Simulation summary

| Crystal | Space group | System | Method | Result | measured |
|---|---|---|---|---|---|
| InGa₂AlP₄ (112̄0) | P3m1, trigonal | 7.8 Å thin film | r2SCAN | E_vac − E_VBM 5.80 eV | - |
| PtPd₅ | P6̄m2, hexagonal | - | TM | calculated bandgap 0.00 eV | - |
| ZnO₂ (zinc peroxide) | Pa3̄, cubic | indium at the zinc position (In_Zn), 1 of 16 replaced | HSE06 | calculated largest spacing between adjacent energy levels near the Fermi level 2.740 eV; calculated gap between the highest occupied and lowest unoccupied levels 2.740 eV; net spin magnetization integrated over the cell 1 Bohr magnetons; largest single-site spin moment (m_max) 0.475 Bohr magnetons | ZnO2 (Pa-3): band gap = 4.6 eV (nanostructure, optical absorption) |
| Mg₂CdZn₂Te₅ (100) | I4̄m2, tetragonal | 6.7 Å thin film | r2SCAN | surface energy 0.35 J/m^2 | - |